First-principles data

Compound & Symmetry & Case & Theory & Result & observed \\
\hline
C16H4I4P4 & P-1 & at 1.5 GPa & HSE12s & theoretical E$_g$ (direct) 1.734 eV & - \\
LaFBr2 & R3m & on the lattice of LaFI2 & vdW-DF-cx & hole eff. mass (directional harmonic avg.) 2.074 m_0 & - \\
CoPd$_5$ & P-6m2, hexagonal & +0.8% biaxial strain in the (0001) plane & PBEsol+DMFT & largest lasting magnetic moment of any d shell in the paramagnetic regime 1.865 μB; max. d-shell μ$_{inst}$ 2.040 μB & - \\
Se$_2$SnZn & P3m1, trigonal & - & rev-vdW-DF2 & incompressibility 27 GPa & - \\
MgO$_3$Zn$_2$ & P-3m1, trigonal & -0.8% biaxial strain in the (0001) plane & MACE-MPA-0 (machine-learned potential) & mean atomic volume 9.9 Å³ per atom & - \\
ZrPdSi & Pnma & - & DFT (r2SCAN) & ΔE$_f$ -1.05 eV per atom & - \\
CrV3P4 & Pm & - & PET-OMat-S (machine-learned potential) & incompressibility 167 GPa & - \\
fergusonite lanthanum orthoniobate & C2/c, monoclinic & +0.75% shear strain between [100] and [010] & DFT-PBEsol & theoretical VBM–CBM gap 3.63 eV & LaNbO4 (C2/c): optical gap 4.35 eV (from a fit that allows for excitons, at an unstated temperature, by diffuse reflectance, on a powder) \\
tungsten diarsenide & Cmc2$_1$, orthorhombic & - & DFT (r2SCAN) & ρ 10.78 g/cc; ⟨d$_{NN}$⟩ 2.464 Å; a 3.301 Å; b 11.73 Å; unit-cell edge length c 5.307 Å; shortest W–X distance (X any atom) 2.591 Å & - \\
LiCo2SbSe4 & I-42m & - & MACE-MPA-0 (machine-learned potential) & lowest Γ-point phonon frequency excluding acoustic modes (imaginary reported as negative) 46.95 cm-1 & - \\
CrP & I41md & on the lattice of VP & DFT-PBEsol & magnetic moment per atom 0.23 μB per atom & - \\
MgO$_8$Zn$_7$ & Cm, monoclinic & -1.6% biaxial strain in the (100) plane & rigid-ion Morse (force field) & mean atomic volume 11.5 Å³ per atom & - \\